Calculated properties

compound; symmetry; case; lab value; theory; remark; result
Na2MgMnO4; P2/c; -; -; r2SCAN+U; -; "reduction limit against Li 1.60 V; capacity for Li of the first step of reduction 142 mAh/g"
Th2SnN2 (thorium tin nitride); I4/mmm; -; -; derived from the RPA on the volume (on r2SCAN's orbitals); -; mass of Th per volume by the RPA 6.70 g/cm³
Y2MnFeO6 (yttrium manganese iron oxide); P21/c; -; -; HSEsol; -; formation energy -2.89 eV per atom
Cu2InAlSe4 (copper indium aluminum selenide); I-4; -; -; HSE06; -; calculated band gap 1.50 eV
Sr2Fe2O5 (strontium iron oxide); Fmmm; -; Sr2Fe2O5 (Ima2): formation enthalpy -509.6 kcal/mol (298 K); HSE06; -; formation energy -2.30 eV per atom
Ti6O (titanium oxide); P-31m; -; -; r2SCAN; -; formation energy -0.88 eV per atom
Na3OBr; Pm-3m; -; -; HSE06; -; calculated band gap 3.38 eV
TiS (titanium sulfide); P63/mmc; -; volume 15.18 Å³/atom (diffraction); r2SCAN; -; volume 14.8 Å³ per atom
Fe2P2O7; P21/c; -; -; r2SCAN+U; -; "largest atomic moment 3.44 μB; magnetisation 0.00 T; lead of parallel spins over the best other order -2 meV per magnetic atom"
InV3O9 (indium vanadium oxide); C2/c; -; -; r2SCAN+U; -; volume 16.7 Å³ per atom
chalcopyrite CdSiAs2; I-42d; -; density 5.12 g/cm³ (chalcopyrite, 298 K, X-ray); r2SCAN; -; "density 5.03 g/cm³; energy above competing phases -48 meV/atom; cohesive energy 3.07 eV/atom"
Ca2FeH6 (calcium iron hydride); Fm-3m; -; -; HSE06; -; calculated least direct gap 3.91 eV
Sr3MnTiO7 (strontium manganese titanium oxide); I4mm; -; -; r2SCAN; -; formation energy -3.05 eV per atom
BaYAgTe3 (barium yttrium silver telluride); Cmcm; -; -; r2SCAN+rVV10; -; bulk modulus 41 GPa
SrBe2N2 (strontium beryllium nitride); I4/mcm; -; -; r2SCAN; -; formation energy -1.22 eV per atom
YPtSb (yttrium platinum antimonide); F-43m; -; -; the relaxation of a second structure type (r2SCAN); -; calculated functional's gap in the ZrBeSi-type form 0.00 eV
Na2HgGeSe4; I-42m; (110) surface; -; r2SCAN; -; ionization potential 4.71 eV
NiRhP; P4/nmm; -; -; r2SCAN+DMFT at 600 K with a fixed double counting, paramagnetic; -; "paramagnet's gap by DMFT 0.0 eV; mass enhancement by DMFT 1.15; electronic heat capacity coefficient γ by DMFT, per formula unit 0.9 mJ/(mol K²); instantaneous local moment by DMFT 1.18 μB; lasting local moment by DMFT 0.00 μB"
cubic perovskite BaMoO3; -; j: 0.1, double counting: following, bands: pbesol, kelvin: 600; -; PBEsol+DMFT at 600 K with J = 0.1 eV, paramagnetic; -; "paramagnet's gap by DMFT 0.0 eV; mass enhancement by DMFT 1.31; electronic heat capacity coefficient γ by DMFT, per formula unit 7.1 mJ/(mol K²); paramagnet's largest lasting local moment along one axis by DMFT 0.24 μB; largest instantaneous local moment along one axis by DMFT 1.57 μB"
Sm4HgS2; Cmcm; -; -; r2SCAN+rVV10; -; volume 26.3 Å³ per atom
antiperovskite Cr3GaN; -; double counting: following, bands: pbesol, kelvin: 600; -; PBEsol+DMFT at 600 K, paramagnetic; -; "paramagnet's gap by DMFT 0.0 eV; mass enhancement by DMFT 1.62; electronic heat capacity coefficient γ by DMFT, per formula unit 19.5 mJ/(mol K²); paramagnet's largest lasting local moment along one axis by DMFT 0.60 μB; largest instantaneous local moment along one axis by DMFT 2.083 μB"
intermetallic ScNi3; Pm-3m; -; -; r2SCAN; -; bulk modulus 162 GPa
MgSiO3; Pbcn; -; MgSiO3 (enstatite, Pbca): band gap 8.8 eV (300 K, normal-incidence specular reflectance); HSE06; -; calculated least direct gap 6.63 eV
Sc4Bi3Se (scandium bismuth selenide); Cmmm; -; -; r2SCAN+rVV10; -; "shear modulus 42 GPa; Young's modulus 105 GPa"
Cd3Zn2TeSe4; P1; -; -; HSE06+D3; -; net magnetic moment 0.00 μB per atom
Co2CuGe2 (cobalt copper germanide); P3m1; (11-20)-oriented surface; -; r2SCAN; -; surface energy 1.34 J/m²
Na2LiGaAs2; Cmce; -; -; HSE06; -; "calculated least direct gap 1.47 eV; density 3.64 g/cm³; energy above competing phases -68 meV/atom"
K2PbIn2O6; Cmcm; -; -; HSE06; -; calculated least direct gap 3.18 eV
FeAu; P4/mmm; -; -; r2SCAN; -; "density 13.93 g/cm³; energy above competing phases 111 meV/atom; cohesive energy 3.93 eV/atom; states at Fermi level 0.53 per eV per atom"
Tm2Ni2Cd3; Cmmm; -; -; r2SCAN; 4f moments left out; net magnetic moment 0.00 μB per atom
ScInS3; Cmc21; -; -; AMSET (on r2SCAN's bands); -; "mobility of electrons in the cell 17.1 cm²/(V s); mobility of holes in the cell 34.6 cm²/(V s)"
Ca2Sb (calcium antimonide); I4/mmm; -; Ca2Sb (I4mm): density 3.65 g/cm³ (single crystal); r2SCAN; -; "density 3.54 g/cm³; cohesive energy 3.30 eV/atom"